DFT results

crystal  space group  case  measured  method  remark  result
RbAsO$_3$  Pm$\bar{3}$m, #221  -  -  MACE-MPA-0 (machine-learned potential)  -  polycrystalline longitudinal elastic wave velocity v$_l$ 6.169 km/s; speed of sound (shear waves, polycrystal) 3.914 km/s; Debye characteristic temperature from elastic data 558.0 K
Cr$_2$ThB$_6$  Immm, #71  -  -  DFT (PBEsol)  -  B$_0$ 260 GPa
dhcp Al(10$\bar{1}$0)  -  9.9 Å thick film  Al (Fm-3m): work function = 4.26 eV  DFT (PBEsol)  -  electron work function 3.94 eV
phenacite-type Ge$_3$N$_4$(0001)  -  6.2 Å thick film  -  DFT-LDA  doubtful: it includes the strain energy of another functional's geometry  surface energy per unit area 2.28 J m-2
SnTa$_3$S$_6$  P6$_3$/mcm, #193  -  -  DFT (PBEsol)  -  density of states N(E) averaged over approximately E$_F$ ± 0.4 eV 0.260 states/eV per atom
In2Ga2PSb3  C2  -  -  DFT (PBE)  -  cell volume per atom 30.4 Å³ per atom
PbTaS$_2$  P6$_3$/mmc, #194  O substituting for S (O$_{S}$), O doping level: 25%  -  r2SCAN meta-GGA  -  lattice constant a 3.279 angstrom; c lattice constant 17.17 angstrom; average of the 3 shortest interatomic distances from the doping site 2.213 angstrom; atomic volume change ΔΩ/Ω$_0$ -8.546 %
Sn$_{12}$Si$_7$Ge  Pm, #6  -  -  DFT (PBEsol)  -  Sn$_3$Ge$_2$–Sn$_3$Si$_2$ mixing energy (Cm endmembers as reference) 2.837 meV/atom
K$_3$P  P6$_3$/mmc, #194  -  -  PET-OMat-S (machine-learned potential)  -  cell volume per atom 36.3 Å³ per atom
TaScO$_4$  C2/m, #12  -  -  r2SCAN meta-GGA  -  average distance from Sc to its 6 nearest neighbors 2.121 angstrom
antiferrodistortive TiSrO$_3$  -  -  electron mass = 1.5 m_e (single crystal, quantum oscillations)  r2SCAN meta-GGA  -  effective mass of electrons 0.63 m_0
orthorhombic perovskite MgNaF$_3$(1 0 0)  -  5.5 Å thick film  -  DFT (PBEsol)  -  nearest-neighbor distance averaged over all atoms 1.989 angstrom; film thickness t from the outermost nuclear positions 4.697 angstrom; minimum interatomic distance 1.887 angstrom
SiSeS  -  two-dimensional crystal  -  HSE06 hybrid DFT  -  IP 6.91 eV
AlYO$_3$(11$\bar{2}$0)  R$\bar{3}$c, #167  7.9 Å thick film  -  DFT-LDA  -  CBM depth below vacuum 2.91 eV
LuAlO3  R3c  -  -  SevenNet-0 (machine-learned potential)  -  highest Γ-point phonon frequency of the simulation cell 723.8 cm^-1
cubic NbC  -  Ta substituting for Nb (Ta$_{Nb}$), 1/16 substitution  -  LAK  -  density of states N(E) averaged over approximately E$_F$ ± 0.4 eV 0.344 states/eV per atom
NbWS4  P-6m2  neutral Nb vacancy, 24-atom cell, from the pure elements  -  PBE+D3(BJ)  -  formation energy 5.75 eV
TiHfSi$_4$(1 1 0)  F222, #22  8.4 Å thick film  -  r2SCAN meta-GGA  -  surface energy per unit area 2.20 J m-2
HfZrO4  P21/m  -  -  DFT (PBEsol)  -  calculated direct band gap 4.281 eV
Ni$_2$La$_2$Mg  P4/mbm, #127  neutral missing Ni atom (V$_{Ni}$), calculated in a cell of 30 atoms  -  DFT (PBEsol)  -  average outward relaxation of the first-neighbor shell around the defect 0.035 angstrom; largest atomic shift in the host crystal 0.092 angstrom
Pb$_2$W  P6$_2$22, #180  -  -  DFT (PBEsol)  -  cell volume per atom 21.6 Å³ per atom
orthorhombic perovskite ZrBaS$_3$(1 0 0)  -  3.5 Å thick film  -  HSE06@PBE  -  CBM depth below vacuum 3.47 eV
AlN  F-43m  P substituting for N, 1 in 27  undoped AlN (zincblende, F-43m): band gap = 5.34 eV  HSE06 hybrid DFT  -  calculated largest eigenvalue gap in the neighborhood of the Fermi level 3.311 eV; calculated energy gap between occupied and unoccupied states 3.311 eV
InAlSc$_4$N$_6$  C2/m, #12  -  -  DFT (PBEsol)  doubtful: it includes the strain energy of another functional's geometry  Sc$_2$InN$_3$–Sc$_2$AlN$_3$ mixing energy (P$\bar{3}$m1 endmembers as reference) 25.51 meV/atom
CdI2-type FeI$_2$  -  Ga substituting for Fe (Ga$_{Fe}$), 1/8 substitution  -  PET-OMat-S (machine-learned potential)  doubtful: it includes the strain energy of another functional's geometry  substitution energy E$_{sub}$ -0.98 eV
MnAs(0 0 1)  Pnma, #62  8.9 Å thick film  -  rev-vdW-DF2  -  magnetization M 1.01 μB per atom
t-ZrO$_2$(1 0 0)  -  5.4 Å thick film  bulk ZrO2 (tetragonal, P42/nmc): band gap = 5.8 eV  PBE0@PBE  -  calculated energy band gap 5.28 eV
GaHgScO$_4$(11$\bar{2}$0)  R3m, #160  6.7 Å thick film  -  DFT (PBE)  doubtful: it includes the strain energy of another functional's geometry  surface energy per unit area 0.75 J m-2
NaCl-type CdS  -  neutral Li interstitial (Li$_{i}$), calculated in a cell of 32 atoms  -  DFT (PBEsol)  doubtful  total spin magnetic moment of the cell 0.106 μB; highest spin moment of any atom 0.002 μB
NbMoSe4  P-6m2  neutral Se vacancy (next to 3 Nb), 24-atom cell  -  PBE+D3(BJ)  -  density of states N(E) averaged over approximately E$_F$ ± 0.4 eV 0.273 states/eV per atom
AlScN$_2$  P4/mmm, #123  -  -  r2SCAN meta-GGA  doubtful: it includes the strain energy of another functional's geometry  ScN–AlN mixing energy (Fm$\bar{3}$m endmembers as reference) 205.0 meV/atom
CuCaP  P6$_3$/mmc, #194  -  -  revPBE+D3(BJ)  -  cell volume per atom 17.4 Å³ per atom